First-principles data

CrMoB3 (Amm2), 1 + 1 superlattice
functional: r²SCAN
electronic density of states near the Fermi level (within about 0.4 eV): 0.402 states/eV per atom
degree of spin polarisation around EF: 24.18 %
max. atomic spin moment ms: 2.138 Bohr magnetons

LaAuIn₃ (I4mm)
functional: PET-OMAD-S (machine-learned potential)
formation energy per atom: -0.5 eV/atom

Ba₄Sb₂Sn₂AsP (Pm), 1 + 1 superlattice
functional: r²SCAN
theoretical density: 4.873 g/cm³
average distance from each atom to its closest neighbor: 2.896 Å
unit cell dimension b: 4.649 Å
∠(a, c) of the conventional cell: 109.4 deg
mean nearest-neighbour distance of P: 2.565 Å
mean nearest-neighbour distance of As: 2.667 Å

CoAgPtNiAl₄ (Pmmm), 1 + 1 superlattice
functional: MACE-MPA-0 (machine-learned potential)
volume: 13 Å³ per atom

MnCdSe₂ (P3̄m1), 3 + 3 superlattice
functional: PBEsol
remark: not the ground state
electronic density of states near the Fermi level (within about 0.4 eV): 0.405 states/eV per atom
degree of spin polarisation around EF: 9.85 %
max. atomic spin moment ms: 3.967 Bohr magnetons

ScTiCuAl3 (P-6m2), 2 + 2 superlattice
functional: OFR2
formation energy per atom: -0.4 eV/atom

Pt₄NiCu₃ (P4/mmm)
functional: PBEsol+DMFT
long-time d-shell moment in the paramagnet (maximum over sites): 0.429 Bohr magnetons
instantaneous d-shell moment (maximum over sites): 1.082 Bohr magnetons
effective mass enhancement: 1.328

LiCu4In (F-43m)
functional: r²SCAN
cell length a: 6.936 Å
theoretical density: 7.485 g/cm³
average distance from each atom to its closest neighbor: 2.589 Å
avg. distance from Cu to its 6 NNs: 2.452 Å

TaTiSi₂ (Pmc2₁), 2 + 2 superlattice
functional: r²SCAN
volume: 15 Å³ per atom

4H-SnSe₂ (P6₃mc)
functional: r2SCAN+D3(BJ)
volume: 26 Å³ per atom
measured: SnSe2 (P-3m1): volume 25.73 Å³/atom (diffraction)

ZrTaSiGe₃ (Pmm2), 1 + 1 superlattice
functional: HSE06
calculated band gap Eg: 0.0 eV

Ni₄GeSi (P4/mmm)
functional: PBEsol+DMFT
long-time d-shell moment in the paramagnet (maximum over sites): 0.046 Bohr magnetons
instantaneous d-shell moment (maximum over sites): 0.987 Bohr magnetons
effective mass enhancement: 1.224

Pb₃SnSeSTe₂ (Cm), 1 + 1 superlattice
functional: PBEsol
median of the optical transition energies: 2.002 eV

HfTiAg2 (P21/m), 4 + 4 superlattice
functional: LDA
electronic density of states near the Fermi level (within about 0.4 eV): 0.600 states/eV per atom

Er2B3C2 (Cmmm)
functional: PBEsol
theoretical density: 8.021 g/cm³
average distance from each atom to its closest neighbor: 1.759 Å
cell length a: 3.334 Å
unit cell dimension b: 13.61 Å
c-axis lattice parameter: 3.567 Å
avg. distance from Er to its 10 NNs: 2.602 Å

Cu₂TlInSe₄ (P222₁), 2 + 2 superlattice
functional: PET-OMat-S (machine-learned potential)
compression modulus: 50 GPa

YSiGe (P6/mmm), 1 + 1 superlattice
functional: mBEEF
electronic density of states near the Fermi level (within about 0.4 eV): 0.451 states/eV per atom

TaNbCo₈Cu₂ (P4̄m2), 2 + 2 superlattice
functional: r²SCAN
R at 589 nm: 59.04 %
refractive index at 589 nm: 3.212
imaginary refractive index (589 nm): 3.691
refractive index at 193 nm: 0.984
imaginary refractive index (193 nm): 2.262

CaIrPtGe₂ (P4/nmm)
functional: r2SCAN+SOC
remark: doubtful: it includes the strain energy of another functional's geometry
formation energy per atom: -0.8 eV/atom

ε-TaN (P6̄2m)
functional: PBEsol
electronic density of states near the Fermi level (within about 0.4 eV): 0.117 states/eV per atom

ZrTaNbN (P2₁/m), 2 + 2 superlattice
functional: r²SCAN
R at 589 nm: 56.55 %
refractive index at 589 nm: 2.558
imaginary refractive index (589 nm): 3.300
refractive index at 193 nm: 1.672
imaginary refractive index (193 nm): 2.473

CaMgGeSiN₄ (P1), 2 + 2 superlattice
functional: r²SCAN
volume: 12 Å³ per atom

YNi₂SiGe (P4/nmm), 1 + 1 superlattice
functional: MACE-MPA-0 (machine-learned potential)
formation energy per atom: -0.8 eV/atom

Co₃Ru₃Al₅Ge (Cmm2), 1 + 1 superlattice
functional: MACE-MPA-0 (machine-learned potential)
formation energy per atom: -0.6 eV/atom